DFT results

Crystal  Space group  Functional  Theoretical E_g (direct) [eV]  measured
Li2CuGaP2  P-4m2  HSE06  1.41  -
CaU2O6  P-3m1  r²SCAN  0.46  -
C4S4Cl2  P1  HSE06  1.25  -
LiMgAlAs2  P-4m2  HSE06  1.50  -
Cr2O3  C2/c  r²SCAN+U  2.59  Cr2O3 (corundum, R-3c): smallest direct gap = 3.2 eV (film, 300 K, UV-Vis-IR absorption)
GaSi3P  Cc  HSE06  1.83  -
CsCuZrSe3  Cmcm  r²SCAN  0.53  -
KNaPdC2  P3m1  r²SCAN  1.33  -
YPaO4  C2/m  HSE06  4.87  -
LiCdPO4  Pna21  r²SCAN  4.07  -
Li2BeH4  I41/a  r²SCAN  4.40  -
Mn3O4  I41/a  r²SCAN+U  1.55  -